First-principles data

## CaZnOTe (space group P6_3mc)
r²SCAN results
bulk modulus: 55 GPa

## CuBe2GaTe4 (space group I-4)
r²SCAN results
bulk modulus: 57 GPa

## BaIrTe3 (space group Pc)
r²SCAN results
volume: 34 Å³/atom

## ferrous disulfide (space group I-42d), (100) surface
r2SCAN+rVV10 results
work function: 5.6 eV

## CaYPt2 (space group Cmcm)
the RPA on formation and cohesion (on r2SCAN's orbitals) results
formation energy by the RPA: -1.07 eV per atom
cohesive energy by the RPA: 5.31 eV per atom

## Mg2Cd5FeSn4O16 (space group P1)
r2SCAN+U results
shear modulus: 47 GPa
Young's modulus: 126 GPa

## Sb2SeS2 (space group Pnma), light: 638, lifetime: 1, gap: HSE06, bands: semilocal
HSE06, with r2SCAN's spin-orbit correction results
calculated band gap in the cell: 1.34 eV
experiment: Sb2SeS2 (alloy, Pnma): band gap 1.42 eV (film, optical transmission)

## Cs2LiCu3F12 (space group R-3m)
HSE06 results
calculated least direct gap: 3.04 eV
density: 4.34 g/cm³
energy above competing phases: -28 meV/atom

## Nb3MoN4 (space group P-6m2)
r²SCAN results
volume: 11 Å³/atom

## MgVO2 (space group I4_1/amd)
r²SCAN results
volume: 10 Å³/atom

## Ru2IrO5 (space group Pmn2_1)
r²SCAN results
density: 8.82 g/cm³
energy above competing phases: 156 meV/atom
cohesive energy: 5.16 eV/atom
states at Fermi level: 0.47 per eV per atom

## GeN (space group Cmc2_1)
r²SCAN results
volume: 15 Å³/atom